Calculated properties

Calculations on MnFePtNi (Pmmm) (ε_biax = +1.5% in the (001) plane) with PET-OMat-S (machine-learned potential) yield a volume per atom of 13.1 Å³/atom.
With DFT (r2SCAN), we obtain for Pb₂Sn₂Se₃S (I4/mmm) a volume per atom of 27.7 Å³/atom.
When TaCo3 (Pm-3m) is measured, the volume is 12.36 Å³/atom (diffraction). Calculations on L12 TaCo₃ with PET-OMat-S (machine-learned potential) yield a volume per atom of 12.0 Å³/atom.
Experiment gives Sn (Fd-3m) a volume of 34.19 Å³/atom (diffraction). Calculations on diamond cubic Sn with DFT (LDA) yield a volume per atom of 33.0 Å³/atom.
Calculations on ZrTi₃Si₂Ge₂ (Pm) (at a pressure of 16 GPa) with CHGNet 0.3.0 (machine-learned potential) yield a volume per atom of 14.7 Å³/atom.
Calculations on Si2GeSn (P3m1) (-4.5% biaxial strain in the (0001) plane) with GFN1-xTB (tight binding) yield a volume per atom of 23.6 Å³/atom.
Calculations on AuCuSn₂ (P6̄m2) with MACE-MPA-0 (machine-learned potential) yield a volume per atom of 21.6 Å³/atom.
With PET-MAD-S 1.6 (machine-learned potential), we obtain for Pb₃ZrTi₂O₉ (Cm) (ε_biax = -0.5% in the (001) plane) a volume per atom of 13.3 Å³/atom.
Calculations on Ti3SiO8 (C2) with DFT-PBEsol yield a volume per atom of 22.0 Å³/atom.
Calculations on TiSiO₄ (P6₃mc) with r2SCAN+rVV10 yield a volume per atom of 20.4 Å³/atom.
Experimentally, FeAs (Pnma) has a volume of 13.81 Å³/atom (diffraction). With PET-OMat-S (machine-learned potential), we obtain for FeAs (F4̄3m) a volume per atom of 18.2 Å³/atom.
In experiments on WC (P-6m2), the volume is 10.38 Å³/atom (diffraction). With DFT-PBEsol, we obtain for hexagonal WC a volume per atom of 10.3 Å³/atom.
Calculations on MgCoO₂ (P3m1) with CHGNet 0.3.0 (machine-learned potential) (remark: not the ground state) yield a volume per atom of 12.3 Å³/atom.
In experiments on unstrained Si2N2O (Cmc21), the volume is 11.76 Å³/atom (diffraction). With DFT-PBEsol, we obtain for sinoite (Si₂N₂O) (ε_biax = -1.5% in the (001) plane) a volume per atom of 11.7 Å³/atom.
Calculations on MgZnO₂ (P3m1) with SevenNet-0 (machine-learned potential) yield a volume per atom of 12.3 Å³/atom.
Calculations on Sn₄SSe₃ (Pm) with DFT (LDA) yield a volume per atom of 24.7 Å³/atom.
Calculations on MgNiFe₄O₈ (R3m) (ε_biax = -1.6% in the (0001) plane) with rigid-ion Morse (force field) (remark: not the ground state) yield a volume per atom of 9.9 Å³/atom.
Experiment gives AgNaO (I-4m2) at ambient pressure a volume of 17.37 Å³/atom (diffraction). With DFT-PBEsol, we obtain for AgNaO (P4/mmm) (at a pressure of 2.5 GPa) a volume per atom of 14.7 Å³/atom.
With MACE-MPA-0 (machine-learned potential), we obtain for Si₄GeSn₃ (P2) (ε_biax = -1% in the (001) plane) a volume per atom of 25.7 Å³/atom.
Calculations on NiInSn₂ (P6̄m2) with DFT-PBEsol yield a volume per atom of 22.0 Å³/atom.
Calculations on CsCu₄Se₃ (P4/mmm) with PET-OMAD-S (machine-learned potential) yield a volume per atom of 20.2 Å³/atom.
With PET-OMat-S (machine-learned potential), we obtain for NbMo (Pm3̄m) a volume per atom of 16.9 Å³/atom.
Experiment gives TiSi2 (Fddd) a volume of 14.14 Å³/atom (diffraction). Calculations on C54 TiSi₂ (Fddd) with DFT-PBE yield a volume per atom of 14.2 Å³/atom.
Calculations on Mg2SnSiN4 (I-4) with DFT-PBE yield a volume per atom of 12.5 Å³/atom.
Calculations on H2HgSnO4 (Pmc21) (+1% biaxial strain in the (001) plane) with SevenNet-0 (machine-learned potential) yield a volume per atom of 11.6 Å³/atom.
With MACE-MPA-0 (machine-learned potential), we obtain for Sr2AsVO6 (P4/mmm) a volume per atom of 12.2 Å³/atom.
When AlNi (Pm-3m) is measured, the volume is 11.96 Å³/atom (diffraction). With CHGNet 0.3.0 (machine-learned potential), we obtain for B2 AlNi (Pm-3m) a volume per atom of 12.0 Å³/atom.
With vdW-DF-cx, we obtain for MgZnSe₂ (P3m1) (ε_biax = +0.8% in the (0001) plane) a volume per atom of 25.4 Å³/atom.
With DFT-PBEsol, we obtain for BaAl₂ (Fd3̄m) a volume per atom of 24.6 Å³/atom.
With PET-OMat-S (machine-learned potential), we obtain for ZrTaTi₂Si₄ (Pmm2) (at a pressure of 12 GPa) a volume per atom of 14.8 Å³/atom.
Calculations on HfSn₂S₆ (C2/m) (at a pressure of 1.5 GPa) with rev-vdW-DF2 yield a volume per atom of 22.1 Å³/atom.
Calculations on CdSbSnI (Pmmn) (at 0.5 GPa) with DFT (LDA) yield a volume per atom of 28.7 Å³/atom.